DFT results

Ti2IrO5 in C2/m by MACE-MPA-0 (machine-learned potential) (remark: doubtful: the cell is unstable against strain in DFT) => shear modulus (Hill average) 32.00 GPa, Young's modulus (Hill average) 89.77 GPa, Poisson's ratio (Hill average) 0.403, longitudinal speed of sound in a polycrystal 5.484 km/s, transverse speed of sound in a polycrystal 2.213 km/s, elastic Debye temperature 328.8 K
monoclinic LaScTl2Se4 in P2/m, Cd atom occupying a Sc lattice site, substituted fraction x = 1/4 by HSE06 => calculated widest gap near the Fermi level 1.166 eV, calculated gap between filled and empty levels 0.000 eV
monoclinic ordered In0.75Ga0.25As in Cm, Pb atom occupying a Ga lattice site (site 1 of 2), substituted fraction x = 1/6 by PBEsol (remark: doubtful) => net spin moment of the cell 0.374 μB, largest spin moment on one atom 0.044 μB
Y2IrRh in P4/mmm, neutral Y-on-Ir antisite, 32-atom cell by HSE06 => density of states within about 0.4 eV of the Fermi level 0.358 states/eV per atom
Ca4MgIn3 in R-3m, Sn substituting for Mg, 1 in 4 by r²SCAN+SOC => substitution energy -0.99 eV
HgSe in Pnma, sheet, 2 layers by rVV10 => cleavage energy 0.52 J/m2
monoclinic ZnN6 in C2, Mg atom occupying a Zn lattice site, substituted fraction x = 1/6 by HSE06 (remark: doubtful: the cell isn't fully relaxed) => calculated widest gap near the Fermi level 5.238 eV, calculated gap between filled and empty levels 5.238 eV
orthorhombic WMo2Ge4Si2 in Fmm2 by HSE06 (remark: doubtful: it includes the strain energy of another functional's geometry) => energy of formation -0.21 eV/atom
orthorhombic Mg5Si3 in Fmmm, As atom occupying a Si lattice site (5-fold site), substituted fraction x = 1/12 by HSE06 => substitution energy -1.04 eV
monoclinic Mg2Pb3S3Se2 in C2/m, As atom occupying a S lattice site (next to 3 Mg and 3 Pb), substituted fraction x = 1/9 by vdW-DF-cx (remark: doubtful: it includes the strain energy of another functional's geometry) => substitution energy 2.47 eV
monoclinic cadmium dibromide in C2/m by rVV10 (remark: doubtful: it relaxed to a cell whose proportions differ from the given one's by over 8%) => calculated band gap 2.35 eV; vs expt.: CdBr2 (R-3m): optical gap 4.96 eV (lowest exciton absorption band)
monoclinic ordered In0.4Ga0.6P0.2As0.8 in Cm, neutral vacant In site, supercell size: 30 atoms, reference: pure elements by PBEsol => defect formation energy 3.17 eV
cubic La3CSb in Pm-3m by r²SCAN-L => volume 27.8 Å³/atom
monoclinic TaSn4S5Se5 in Cm by r²SCAN+D3(BJ) => lattice constant a 13.78 Å, lattice constant b 3.679 Å, lattice constant c 14.44 Å, density 5.500 g/cm³, mean distance to the nearest neighbour 2.573 Å, β of the conventional cell 93.28 °
tetragonal ordered Zr0.5Ti0.5SiSe in P4mm, neutral Se-on-Si antisite, supercell size: 24 atoms, reference: pure elements by LAK (remark: doubtful: it includes the strain energy of another functional's geometry) => defect formation energy 0.82 eV
monoclinic ZnAl4GeN6 in Cm, P atom occupying a N lattice site (site 4 of 4), substituted fraction x = 1/18 by EV93 => calculated widest gap near the Fermi level 2.505 eV, calculated gap between filled and empty levels 2.505 eV